Simulation summary

## Ta2W (space group P4/mmm, tetragonal), vanadium at the tantalum position (next to 8 Ta), 1/16 substitution
PET-MAD-S 1.6 (machine-learned potential) results
substitution energy: 0.06 eV

## BaAg2SnS4 (010) (space group I222, orthorhombic), d_slab = 3.6 Å
r²SCAN+rVV10 results
remark: doubtful: it includes the strain energy of another functional's geometry
surface energy γ: 0.40 J/m²

## alpha-BeCl2
HSE06@PBE results
calculated widest DOS gap near the Fermi level EF: 7.857 eV
calculated energy separation between the highest filled and lowest empty states: 7.857 eV

## BiSbSeTe2 (space group C2/m, monoclinic)
MACE-MPA-0+D3(BJ) (machine-learned potential) results
atomic volume: 31.1 Å³ per atom

## Bi2Sb2S3Te3, P(S) center (next to 3 Sb) in a sheet, 1/6 substitution
DFT (PBEsol) results
unit-cell edge length a: 4.067 Å
b-axis lattice constant: 7.099 Å
thickness t measured between outermost atomic centres: 7.251 Å
average nearest-neighbor distance at the 3-coordinate dopant site: 2.633 Å
change in the in-plane area per atom: -1.086 %

## Hf2N2S (space group P-3m1, trigonal), vanadium at the hafnium position, 1/12 substitution
DFT-LDA results
remark: doubtful: the moment doesn't fit the electron count, so bands are partly filled on this k-mesh
total magnetic moment per cell: 0.839 Bohr magnetons
maximum local spin moment: 0.747 Bohr magnetons

## ordered Ga0.5Al0.5Sb (11-20) (space group P3m1, trigonal), d_slab = 11.0 Å
DFT (PBE) results
ionization potential: 4.82 eV

## InAlGa2O6 (space group R3)
PBE+D3 results
remark: doubtful
mh* (harmonic average over directions): 1.596 m₀

## SiGe2N4 (space group Imma, orthorhombic)
DFT (PBEsol) results
atomic volume: 9.4 Å³ per atom

## CsTlClI (110) (space group P4mm, tetragonal), d_slab = 10.5 Å
DFT (PBE) results
calculated bandgap energy: 2.92 eV

## Ti2CN (space group P4/mmm), (110) surface, 6.4 Å film
DFT (PBE) results
work function Φ: 3.45 eV

## GeSi2N4 (space group Pm, monoclinic), neutral Vac(Ge) center (site 2 of 2), 28-atom cell, μi = μi(pure element)
PET-OMat-S (machine-learned potential) results
E_f: 8.75 eV

## ordered Hf0.5Ti0.5O2 (space group Cm, monoclinic), Nb(Ti) center (6-fold site), 16.7% Nb substitution
DFT (PBEsol) results
calculated widest DOS gap near the Fermi level EF: 3.088 eV
calculated energy separation between the highest filled and lowest empty states: 0.145 eV
lab value: Hf0.5Ti0.5O2 (orthorhombic, Pbcn): optical gap = 3.42 eV (film, as deposited, indirect allowed transition, XPS Hf:Ti 0.48:0.52, optical absorption)

## YAl2 (space group Fd-3m), neutral Al vacancy, 48-atom cell, Y-rich
r²SCAN+D3(BJ)-ATM results
E_f: 1.49 eV

## MgCdSn2O6 (space group R3, rhombohedral), Au(Mg) center, 1/4 substitution
DFT (PBEsol) results
calculated widest DOS gap near the Fermi level EF: 0.922 eV
calculated energy separation between the highest filled and lowest empty states: 0.136 eV

## TiMo2ReS8 (space group Pmm2, orthorhombic), N(S) center (next to 2 Mo and 1 Ti), 1/16 substitution
GFN1-xTB (tight binding) results
electronic density of states near the Fermi level (within about 0.4 eV): 0.558 states/eV per atom

## HgSnN2 (11-20) (space group P3m1, trigonal), d_slab = 3.5 Å
DFT-LDA results
remark: doubtful: it includes the strain energy of another functional's geometry
surface energy γ: 0.76 J/m²

## beta-Si3N4 (space group P63/m), (0001) surface, 7.3 Å film
PBE0@PBE results
calculated bandgap energy: 4.01 eV
lab value: bulk Si3N4 (amorphous): band gap = 5.0 eV (stoichiometric)

## Li3NbTe4 (space group P-43m, cubic)
PBE+D2 results
formation energy from the elements: -0.68 eV atom⁻¹

## Ga2Al4P2SbAs3 (space group P1)
DFT (r2SCAN) results
remark: doubtful
electron band mass: 0.34 m₀

## CaZrS3 (space group Pnma, orthorhombic), As(S) center (next to 2 Zr), 1/24 substitution
DFT (PBEsol) results
remark: doubtful: the moment doesn't fit the electron count, so bands are partly filled on this k-mesh
calculated energy separation between the highest filled and lowest empty states: 0.000 eV

## Ni3Te2 (010) (space group P2_1/m, monoclinic), d_slab = 7.5 Å
DFT (PBEsol) results
electronic density of states near the Fermi level (within about 0.2 eV): 0.991 states/eV per atom

## CuGaS2 (space group R-3m, rhombohedral), neutral O(i) center, 28-atom cell, μi = μi(pure element)
DFT-LDA results
remark: doubtful: it includes the strain energy of another functional's geometry
E_f: -1.83 eV

## CoWMo2Si8 (space group Immm, orthorhombic)
DFT (PBEsol) results
formation energy from the elements: -0.42 eV atom⁻¹

## Ba2BiPbO6 (space group C2/m, monoclinic)
MACE-MPA-0 (machine-learned potential) results
formation energy from the elements: -1.92 eV atom⁻¹

## Ru2RhCo2 (space group R3m, rhombohedral)
DFT (r2SCAN) results
electronic density of states near the Fermi level (within about 0.2 eV): 1.086 states/eV per atom
DOS spin polarization near EF: -18.86 %
maximum local spin moment: 1.979 Bohr magnetons

## MgBeZn2S4 (space group R3m, rhombohedral), neutral Vac(Zn) center (site 1 of 2), 32-atom cell, μi = μi(pure element)
DFT (PBEsol) results
E_f: 4.11 eV

## Sb2SeTe2 (space group R3m, rhombohedral), two-dimensional (2D) nanosheet, 1-layer
vdW-DF-cx results
remark: doubtful
E_vac − E_CBM: 4.68 eV

## MnP-type NiSi (100), d_slab = 7.6 Å
AM05 results
remark: doubtful: it includes the strain energy of another functional's geometry
surface energy γ: 2.57 J/m²

## γ-GaSe (space group R3m, rhombohedral), two-dimensional (2D) nanosheet, 1-layer
HSE06@PBE results
ionization potential: 6.33 eV
lab value: GaSe (P-6m2): ionisation energy = 5.4 eV (ultraviolet photoemission in ultrahigh vacuum)

## RbLaS2 (space group R-3m, rhombohedral), neutral Vac(S) center, -2% biaxial strain in the (0001) plane, 28-atom supercell
hybrid DFT (HSE06) results
calculated widest DOS gap near the Fermi level EF: 3.186 eV
calculated energy separation between the highest filled and lowest empty states: 0.260 eV
maximum local spin moment: 0.001 Bohr magnetons
lab value: RbLaS2 (R-3m): band gap = 3.84 eV (doped, band edge in photoluminescence excitation)

## Ba6N2AsP (space group Fm-3m, cubic)
PET-OMAD-S+D3(BJ) (machine-learned potential) results
formation energy from the elements: -0.76 eV atom⁻¹